Computed values

[PET-MAD-S 1.6 (machine-learned potential)] PbSiSn3 in R3m: C44 = 17.73 GPa
[SevenNet-l3i5 (machine-learned potential)] AsGaInN in P3m1: C44 = 17.58 GPa, Voigt-Reuss-Hill Poisson ratio ν_VRH = 0.336, hardness (Vickers, empirical estimate) = 3.674 GPa, longitudinal wave velocity of the polycrystalline aggregate = 4.129 km/s, transverse acoustic velocity v_T in polycrystalline form = 2.052 km/s, elastic Debye temperature θ_D = 254.1 K
[PET-OMAD-S (machine-learned potential)] NbSiC2 in P3m1: C44 = 37.63 GPa
[PET-OMat-S (machine-learned potential)] GeMgNi4 in P-6m2: C44 = 16.01 GPa, Voigt-Reuss-Hill Poisson ratio ν_VRH = 0.382, longitudinal wave velocity of the polycrystalline aggregate = 5.150 km/s, transverse acoustic velocity v_T in polycrystalline form = 2.253 km/s, elastic Debye temperature θ_D = 329.7 K
[PET-MAD-S 1.6 (machine-learned potential)] CIn2N in P4/mmm: C44 = 101.6 GPa, Voigt-Reuss-Hill Poisson ratio ν_VRH = 0.278, longitudinal wave velocity of the polycrystalline aggregate = 5.762 km/s, transverse acoustic velocity v_T in polycrystalline form = 3.196 km/s, elastic Debye temperature θ_D = 449.4 K
[AM05] Mg3Se4Zn in P-43m: C44 = 25.71 GPa, Voigt-Reuss-Hill Poisson ratio ν_VRH = 0.340, longitudinal wave velocity of the polycrystalline aggregate = 4.539 km/s, transverse acoustic velocity v_T in polycrystalline form = 2.237 km/s, elastic Debye temperature θ_D = 253.2 K
[PET-OMat-S (machine-learned potential)] CoLi6Pb2 in P-62m: C44 = 4.19 GPa, Voigt-Reuss-Hill Poisson ratio ν_VRH = 0.312
[r²SCAN] w-indium(III) nitride: C44 = 50.69 GPa, Voigt-Reuss-Hill Poisson ratio ν_VRH = 0.322, hardness (Vickers, empirical estimate) = 8.554 GPa, longitudinal wave velocity of the polycrystalline aggregate = 5.603 km/s, transverse acoustic velocity v_T in polycrystalline form = 2.873 km/s, elastic Debye temperature θ_D = 383.6 K [measured: nanoindentation hardness 8.8 GPa (295 K, nanoindentation on the basal faces), Debye temperature 660 K (calorimetric, fit over narrow temperature range, heat capacity Debye fit); InN (P63mc): C44 55 GPa (film, grazing-incidence inelastic x-ray scattering)]